Computed values

Task: estimate the GGA-PBEsol result for trigonal CsZnScF6 (space group P312).
Answer: electron effective mass m* 0.67 m_0

Q: What does r²SCAN give for tetragonal AgCuIn2S4 (space group I-42m)?
A: The V/N is 22.8 A^3/atom.

Task: estimate the r²SCAN result for orthorhombic CaZn4Se4Te (space group Imm2) (+4.5% [100]/[010] shear strain) (remark: without LO-TO splitting).
Answer: top zone-centre optical mode 278 cm^-1

Task: estimate the r2SCAN+D3(BJ) result for trigonal Be6S5O (space group P31m) (under biaxial strain of +1.6% in the (0001) plane, other dimensions fixed) (remark: without LO-TO splitting).
Answer: top zone-centre optical mode 664 cm^-1

Task: estimate the BEEF-vdW result for cubic La2InCu (space group Fm-3m).
Answer: heat of formation -0.30 eV per atom

Q: What does GFN1-xTB (tight binding) give for WGe5C6 (space group C222) (at 12 GPa)?
A: The V/N is 12.1 A^3/atom.

Task: estimate the HSE result for Cu2HgSnSe2Te2 (space group Fmm2).
Answer: V/N 27.7 A^3/atom

Task: estimate the PBE0+SOC result for cubic NbIrSi (space group F-43m).
Answer: K0 227 GPa

Q: What does HSE give for Na3Li5Te4 (space group P-43m) (remark: doubtful: it includes the strain energy of another functional's geometry)?
A: The mixing energy relative to Li2Te and Na2Te in the Fm-3m structure is 43.28 meV/atom.

Q: What does GW (G0W0@r2SCAN) give for orthorhombic ZrSn2C3 (space group Imm2)?
A: The calculated E_gap is 1.56 eV.

Task: estimate the r2SCAN+rVV10 result for Ni3In (space group Pm-3m).
Answer: magnetic moment 0.23 μ_B/atom

Task: estimate the SevenNet-0 (machine-learned potential) result for tetragonal CoPtSi4 (space group P4/mmm).
Answer: polycrystalline shear modulus in the Voigt-Reuss-Hill approximation 5.79 GPa, Hill Young's modulus EH 17.13 GPa, C11 173.2 GPa, C12 139.6 GPa, C13 137.0 GPa and C33 155.7 GPa

Task: estimate the BEEF-vdW result for rhombohedral Ti3Te5Se (space group R3).
Answer: electronic density of states near the Fermi level (within about 0.2 eV) 0.476 states/eV per atom

Q: What does r²SCAN give for ScZrSnN (space group P63mc) (on the lattice of ScTiSnN)?
A: The average nearest-neighbor distance is 2.377 angstrom and the average Zr-site bond length (3 nearest neighbors) is 2.254 angstrom.

Q: What does HSE12 give for trigonal NaAlS2 (space group P-3m1)?
A: The calculated lowest direct band-gap energy E_dir is 4.593 eV.

Task: estimate the r²SCAN result for cubic MnNi3S4 (space group P-43m) (biaxial ε∥ = -1.5%, (110) plane).
Answer: V/N 16.4 A^3/atom

Q: What does GW (G0W0@r2SCAN) give for monoclinic Ba2SrCdS4 (space group P2/m)?
A: The calculated lowest direct band-gap energy E_dir is 3.209 eV.

Q: What does BEEF-vdW give for cubic AcSCl (space group F-43m) (biaxial ε∥ = +1%, (111) plane)?
A: The E_strain is 1.085 meV/atom and the average in-plane stress (tensile positive) is 0.630 GPa.

Task: estimate the G0W0+BSE result for SrO2 (space group Cmcm).
Answer: binding energy Eb of the lowest-energy direct exciton 2.523 eV and refractive index n at 589 nm with electron-hole interaction 1.656

Task: estimate the r2SCAN+D4 result for orthorhombic Ga2Al5P7 (space group Imm2) (remark: doubtful: it includes the strain energy of another functional's geometry).
Answer: heat of formation -0.67 eV per atom

Task: estimate the PET-OMat-S (machine-learned potential) result for cubic V6GeAs (space group Pm-3).
Answer: K0 163 GPa

In experiments on Mo (Im-3m), the volume is 15.58 Å³/atom (diffraction).
Q: What does GGA-PBEsol give for orthorhombic molybdenum (space group Ibam)?
A: The V/N is 15.6 A^3/atom.

Q: What does optB88-vdW give for cubic CsRbV2As4 (space group F-43m)?
A: The electronic density of states near the Fermi level (within about 0.2 eV) is 0.592 states/eV per atom.

Task: estimate the DFT-LDA result for cubic ScAgZnAl (space group F-43m) (biaxial ε∥ = +2%, (001) plane).
Answer: V/N 16.2 A^3/atom